1. Sc3C2 (P-3m1): r2SCAN compression modulus 73 GPa
2. Zr<sub>3</sub>CdO (Cmcm), at the lattice parameters of MgZr<sub>3</sub>O: PBEsol compression modulus 119 GPa
3. TiHfGe<sub>2</sub>O<sub>8</sub> (C2/m), at the lattice parameters of HfSnGe<sub>2</sub>O<sub>8</sub>: r2SCAN compression modulus 201 GPa
4. FeBe<sub>4</sub>Ge (F-43m): BEEF-vdW compression modulus 144 GPa
5. Cu<sub>3</sub>Rh<sub>2</sub> (R-3m): PBEsol compression modulus 210 GPa
6. Pb<sub>3</sub>Pt<sub>2</sub>Se<sub>3</sub>Te<sub>2</sub> (R-3m): PET-OMat-S (machine-learned potential) compression modulus 60 GPa
7. NiW<sub>2</sub>Ta<sub>3</sub> (Cmmm): MACE-MPA-0 (machine-learned potential) compression modulus 242 GPa
8. Mo<sub>4</sub>Zr<sub>4</sub>SiGe<sub>3</sub> (Pm): PBEsol compression modulus 185 GPa
9. U<sub>3</sub>Si<sub>2</sub>B<sub>2</sub> (I4/mmm): MACE-MPA-0 (machine-learned potential) compression modulus 85 GPa
10. GaNi<sub>4</sub>Zr<sub>2</sub>Sb (P-3m1): MACE-MPA-0 (machine-learned potential) compression modulus 156 GPa
11. hexagonal TaB<sub>2</sub>, at the lattice parameters of MoB<sub>2</sub>: PBEsol compression modulus 382 GPa; vs measured: TaB2 (AlB2-type hexagonal, P6/mmm): bulk modulus 336.3 GPa (powder, equation of state from high-pressure X-ray diffraction)
12. AlHg<sub>2</sub>LiSe<sub>4</sub> (I-4): WC compression modulus 46 GPa
13. LiBC<sub>4</sub>N<sub>4</sub> (P-43m): WC compression modulus 29 GPa
14. Zn<sub>2</sub>Mg<sub>2</sub>S<sub>3</sub>Te (R3m), at the lattice parameters of Mg<sub>2</sub>Cd<sub>2</sub>S<sub>3</sub>Te: PBEsol compression modulus 32 GPa
15. In<sub>2</sub>La<sub>2</sub>Ge<sub>2</sub>O (I4/mmm), at the lattice parameters of La<sub>2</sub>Y<sub>2</sub>Ge<sub>2</sub>O: SevenNet-0 (machine-learned potential) compression modulus 50 GPa
16. Pb<sub>2</sub>Sn<sub>4</sub>S<sub>3</sub>Te<sub>3</sub> (P2/m): SevenNet-l3i5 (machine-learned potential) compression modulus 36 GPa